Calculated properties

[r2SCAN+U] CoReF6 in R-3: largest atomic moment = 2.63 μB, magnetisation = 0.00 T, lead of parallel spins over the best other order = -42 meV per magnetic atom
[r²SCAN] Ba3Ni2F10 in Amm2: net moment = 0.0 μB/atom
[r²SCAN] CdMo6S8 in P-1: density = 5.24 g/cm³, energy above competing phases = 32 meV/atom, cohesive energy = 4.66 eV/atom, states at Fermi level = 0.15 per eV per atom
[GGA-PBE] LaNiO3 in R-3c: net moment = 0.1 μB/atom
[GGA-PBE] Mn5O8 in C2/m: volume = 10 Å³/atom; vs experiment: volume 10.42 Å³/atom (diffraction)
[r²SCAN] AlNiSc in P4122, #91: net moment = 0.0 μB/atom
[GGA-PBE] Tb2O2Te (terbium oxytelluride) in I4/mmm, #139 (remark: 4f moments left out): net moment = 0.0 μB/atom
[HSE] Be2Cd3Li5P5 in C2, #5: theoretical band gap = 1.9 eV
[r²SCAN] S4TaTl3 in I-43m, #217: density = 6.59 g/cm³, energy above competing phases = -56 meV/atom, cohesive energy = 4.05 eV/atom
[GGA-PBE] TmMg2 in P63/mmc: volume = 25 Å³/atom
[r²SCAN] PbSiS3 in Cmce: density = 4.17 g/cm³, energy above competing phases = 13 meV/atom, cohesive energy = 4.01 eV/atom
[r2SCAN+U] CoFeHO6Te in Pc, #7: energy of formation = -1.3 eV/atom
[GGA-PBE] PrIrGe in Pnma: energy of formation = -0.8 eV/atom
[GGA-PBE] TlBr (thallium(I) bromide) in P-6m2, #187: energy of formation = -0.8 eV/atom; vs experiment: TlBr (Pm-3m): formation enthalpy -41.4 kcal/mol (single crystal, 298 K)
[r2SCAN+U] F6NiPdRb2 in I4/mmm, #139: energy of formation = -2.4 eV/atom
[r²SCAN] LiCa2AuN2 in P42/mnm: theoretical band gap = 1.1 eV
[r²SCAN] Be2CTh2 in R-3m, #166: shear modulus = 30.7 GPa, Young's modulus = 83 GPa
[r2SCAN+rVV10] CaF3Li in Cmcm, #63: energy of formation = -3.8 eV/atom
[r2SCANh] HfLuO6Ta in Cm, #8: theoretical least direct gap = 4.99 eV, density = 10.09 g/cm³, energy above competing phases = 97 meV/atom
[GGA-PBE] Cr4La3O12 in Pmmm, #47: density = 6.04 g/cm³, energy above competing phases = 63 meV/atom, cohesive energy = 6.06 eV/atom, states at Fermi level = 0.46 per eV per atom
[r²SCAN] As4BaMgMn4 in I-4m2, #119: largest atomic moment = 3.96 μB, magnetisation = 0.00 T, lead of parallel spins over the best other order = -445.6 meV per magnetic atom
[HSE] KMnO2 in I-42d, #122: theoretical band gap = 2.3 eV
[r2SCAN+U] FeMoO4 (iron(II) molybdate) in Cmcm, #63: volume = 14 Å³/atom
[r2SCAN+U] inverse spinel FeMn2O4 in Imma, #74: largest atomic moment = 3.95 μB, magnetisation = 0.00 T, lead of parallel spins over the best other order = -109 meV per magnetic atom; vs experiment: FeMn2O4 (spinel): saturation moment per atom 0.221 μB
[r2SCAN+rVV10] CsSnTe3Tl in Cmcm, #63: energy of formation = -0.5 eV/atom
[optB86b-vdW] Bi2ZnO4 in Cmmm: energy of formation = -1.2 eV/atom
[G₀W₀@r2SCAN] Sr3WO6 (tristrontium tungstate) in Fm-3m, #225: least direct gap by G0W0 from r2SCAN = 4.82 eV, excess of the least direct gap over the band gap by G0W0 from r2SCAN = 0.06 eV
[GGA-PBE] Cu2Na2O11Si4 in P-1, #2: largest atomic moment = 0.61 μB, magnetisation = 0.00 T, lead of parallel spins over the best other order = -34 meV per magnetic atom
[r2SCAN+rVV10] CsCl-type CsF in Pm-3m: net moment = 0.0 μB/atom
[r2SCAN+U] FeO(OH) (ferric oxyhydroxide) in P21/c, #14: theoretical band gap = 2.0 eV
[HSE] F5HfRb in P4/mmm, #123: theoretical least direct gap = 8.54 eV
[r2SCAN+U+rVV10] MgV(OH)6 in R3: volume = 8 Å³/atom